Computed values

* Ag2GeTe3 (space group Cc): SevenNet-0 (machine-learned potential) (remark: without LO-TO splitting) highest optical phonon frequency at Γ 207 1/cm
* CsC₂N₅(001) slab (space group C2/c), t_film = 6.0 Å: DFT (LDA) computed lowest direct band-gap energy E_dir 4.425 eV
* Ba₅Ga₂Sb (space group Fmmm), lanthanum substitutional on barium (La_Ba) (4-fold site), on 1 of 20 sublattice sites: DFT-r2SCAN density of states within about 0.4 eV of the Fermi energy 0.844 states/eV per atom
* W8Mo (space group I4/mmm), (110) surface, 13.4 Å film: DFT-HSE06 (remark: doubtful: it includes the strain energy of another functional's geometry) surface energy σ 3.78 J/m^2
* ScAgZn2 (space group F-43m), Pd substituting for Ag, 1 in 8: SG4 (remark: doubtful: it includes the strain energy of another functional's geometry) substitution energy -0.93 eV
* high-pressure delta-vanadium pentoxide, nickel substitutional on vanadium (Ni_V), on 1 of 8 sublattice sites: B3PW91 computed maximum gap around the Fermi energy 2.328 eV, computed HOMO-LUMO gap 2.328 eV, total magnetization of the cell 1 μB, maximum local spin moment 0.794 μB [expt.: undoped V2O5 (orthorhombic alpha-V2O5, Pmmn): optical gap 2.47 eV (powder, UV-Vis absorption)]
* CsKMgPb (space group P21/m), Li substituting for Mg, 1 in 8: B1WC (remark: doubtful) computed maximum gap around the Fermi energy 0.467 eV, computed HOMO-LUMO gap 0.467 eV
* Cu3SbTe4 (space group Pmn21), (110) surface, 11.1 Å film: DFT-r2SCAN density of states within about 0.2 eV of the Fermi energy 0.543 states/eV per atom
* Ta5Mo2 (space group C2/m), (001) surface, 21.5 Å film: optB88-vdW E_vac − E_F 4.04 eV
* Ba₅TaN₄F₂ (space group Cm), sulfur substitutional on nitrogen (S_N) (4-fold site), on 1 of 12 sublattice sites: DFT-HSE06 (remark: doubtful: the cell isn't fully relaxed) substitution energy -0.72 eV
* La2HfO5 (space group Cmcm), Zr substituting for La, 1 in 8: DFT-PBEsol computed maximum gap around the Fermi energy 3.222 eV, computed HOMO-LUMO gap 0.000 eV
* Pt₄Ag₂Se₅S (space group Cm): WC computed energy gap 0.00 eV
* Ca4MgSe5 (space group R-3m), neutral Mg-on-Ca antisite (site 2 of 2), 30-atom cell: DFT-HSE06 computed maximum gap around the Fermi energy 3.097 eV, computed HOMO-LUMO gap 3.097 eV
* IrRh2Ni5 (space group I4/mmm): DFT-r2SCAN unit-cell edge length a 5.171 Å, c-axis lattice parameter 7.224 Å
* SrNa₂Se₂ (space group P3̄m1): SevenNet-0 (machine-learned potential) mean atomic volume 28.3 Å^3/atom
* Ni₃Bi₂Te₂, (001) slab, ~12 Å thick, indexed on the ordered crystal's axes, outermost Bi replaced by As: HISS density of states within about 0.2 eV of the Fermi energy 0.372 states/eV per atom
* Cd₄ZnS₄Te (space group Imm2), neutral sulfur-site vacancy (V_S) (site 4 of 4), cell size N_atoms = 30: DFT-HSE06 computed maximum gap around the Fermi energy 1.171 eV, computed HOMO-LUMO gap 1.171 eV
* Ag₈Al(100) slab (space group I4/mmm), t_film = 12.8 Å: DFT-HSE06 (remark: doubtful: it includes the strain energy of another functional's geometry) surface energy σ 0.93 J/m^2
* BeZnSn₂As₄ (space group I4̄2m), neutral zinc-site vacancy (V_Zn), 32 atoms per supercell, pure elements as reference: DFT-r2SCAN defect formation energy 2.76 eV
* KMgTlSiTe₄ (space group I222), bromine substitutional on tellurium (Br_Te), on 1 of 16 sublattice sites: vdW-DF-C09 (remark: doubtful: it includes the strain energy of another functional's geometry) substitution energy -0.40 eV
* CaZnAs(010) slab (space group C2/m), t_film = 6.3 Å: DFT-r2SCAN surface energy σ 0.70 J/m^2
* SrYIr₄ (space group F4̄3m), lanthanum substitutional on strontium (La_Sr), on 1 of 4 sublattice sites: DFT-r2SCAN unit-cell edge length a 7.618 Å, average of the 16 shortest interatomic distances from the doping site 3.193 Å, lattice volume change on a per-atom basis 0.184 %
* La2Ir4CuAs3 (space group P-4m2), neutral As vacancy (4-fold site), 40-atom cell: DFT-PBEsol density of states within about 0.4 eV of the Fermi energy 0.504 states/eV per atom
* Cs₃RhF₆ (space group R3̄), neutral fluorine-site vacancy (V_F), 30 atoms per supercell, pure elements as reference: WC (remark: doubtful: it includes the strain energy of another functional's geometry) defect formation energy 4.47 eV